Calculations on trigonal Mg2Cd4Se3Te3 in P3m1, #156 (-0.8% axial strain in the [11-20] direction) with PBEsol yield a directional harmonic mean hole mass ⟨1/mh*⟩⁻¹ of 0.230 m_0, a strain energy per atom of 0.275 meV/atom and a σ_uniaxial (tensile > 0) of -0.320 GPa.

Experiment gives unstrained MoS2 (2H, P63/mmc) a hole mass of 0.8 m_e (in the basal plane, 20 K, ARPES). With PBE, we obtain for rhombohedral molybdenum disulfide (+0.5% biaxial strain parallel to (0001)) a directional harmonic mean hole mass ⟨1/mh*⟩⁻¹ of 0.656 m_0.

With PBE, we obtain for monoclinic ordered In0.5Al0.5N in Cm, #8 (+1.2% axial strain in the [010] direction) a directional harmonic mean hole mass ⟨1/mh*⟩⁻¹ of 0.420 m_0, a strain energy per atom of 1.189 meV/atom and a σ_uniaxial (tensile > 0) of 2.491 GPa.

With LDA, we obtain for orthorhombic Li5PS4Cl2 in Amm2, #38 a directional harmonic mean hole mass ⟨1/mh*⟩⁻¹ of 1.344 m_0.